First-principles data

Task: estimate the DFT (PBEsol) result for chalcopyrite AgAlS2 in I-42d, tetragonal (biaxially strained by +1.2% in the (001) plane).
Answer: volume 21 Å³ per atom
Experimentally, unstrained AgAlS2 (I-42d) has a volume of 20.80 Å³/atom (diffraction).

Q: What does HSE03 give for CuAl4Si in R-3m (on the lattice of PtAl4Si) (remark: doubtful: the k-mesh, or the interpolation on it, may be too coarse)?
A: The density of states within about 0.2 eV of the Fermi level is 0.301 states/eV per atom.

Q: What does DFT (PBEsol) give for Ba4SrO5 in I4/m (remark: doubtful: two programs disagree under PBEsol)?
A: The static permittivity is 90.

Task: estimate the DFT-LDA result for BaO4 in P2/m, monoclinic (remark: without LO-TO splitting).
Answer: top optical phonon 1217 cm⁻¹